We ran DFT-PBE on GeSi₂N₄ (P2₁/m, No. 11) (biaxially strained by +1.6% in the (001) plane) and found that its volume is 11.6 Å³/atom. We ran PET-MAD-S 1.6 (machine-learned potential) on SrCaPBr (P4/mmm) and found that its volume is 28.5 Å³/atom. When NbVMoO8 (Cm) (-1% uniaxial strain along [001]) is calculated with PET-OMat-S (machine-learned potential), the volume is 13.9 Å³/atom. When CuInW₂O₈ (C2/c, No. 15) (biaxially strained by +1% in the (001) plane) is calculated with AM05, the volume is 11.8 Å³/atom. In the lab, unstrained CuInW2O8 (C2/c) shows a volume of 11.68 Å³/atom (diffraction).